Simulation summary

In4BSb5 in Imm2, under biaxial strain of +0.5% in the (001) plane
functional: PBEsol
density of electronic states g(E) within roughly 0.2 eV on either side of the Fermi level: 0.064 states/eV per atom
ΔE vs. the undeformed cell: 0.312 meV atom⁻¹
direction-averaged in-plane stress σip (positive for tension): 0.338 GPa

rock-salt SnAs, at 3 GPa
functional: SCAN
density of electronic states g(E) within roughly 0.2 eV on either side of the Fermi level: 0.284 states/eV per atom
mean magnitude of the group velocity on the Fermi surface: 16.34 10⁵ m/s

Pt2Pd2Mg in Immm
functional: r2SCAN-L
density of electronic states g(E) within roughly 0.2 eV on either side of the Fermi level: 0.951 states/eV per atom

V4WRu in Cmmm, under biaxial strain of -3% in the (001) plane
functional: r2SCAN
density of electronic states g(E) within roughly 0.2 eV on either side of the Fermi level: 0.480 states/eV per atom
ΔE vs. the undeformed cell: 32.73 meV atom⁻¹
direction-averaged in-plane stress σip (positive for tension): -13.58 GPa

hexagonal MnCoGe, biaxially strained by +2.4% in the (10-10) plane, cell otherwise fixed
functional: PBEsol
density of electronic states g(E) within roughly 0.2 eV on either side of the Fermi level: 0.804 states/eV per atom
spin polarisation in the vicinity of the Fermi level: -9.64 %
largest local magnetic moment (spin contribution): 2.669 μB
ΔE vs. the undeformed cell: 17.05 meV atom⁻¹
direction-averaged in-plane stress σip (positive for tension): 8.562 GPa
experiment: MnCoGe (hexagonal Ni2In-type, P63/mmc): ordered moment 2.4 μB (for Mn, NMR)

Cd2InN in R-3m
functional: HSE03
density of electronic states g(E) within roughly 0.2 eV on either side of the Fermi level: 0.265 states/eV per atom
mean magnitude of the group velocity on the Fermi surface: 6.609 10⁵ m/s

MgLu3O in Pm-3m, +3% biaxial strain in the (111) plane
functional: HISS
density of electronic states g(E) within roughly 0.2 eV on either side of the Fermi level: 0.503 states/eV per atom
ΔE vs. the undeformed cell: 19.03 meV atom⁻¹
direction-averaged in-plane stress σip (positive for tension): 4.683 GPa

FeSi2 in P4/mmm, under biaxial strain of -2.4% in the (001) plane
functional: r2SCAN
density of electronic states g(E) within roughly 0.2 eV on either side of the Fermi level: 0.348 states/eV per atom
mean magnitude of the group velocity on the Fermi surface: 2.851 10⁵ m/s
ΔE vs. the undeformed cell: 19.26 meV atom⁻¹
direction-averaged in-plane stress σip (positive for tension): -11.04 GPa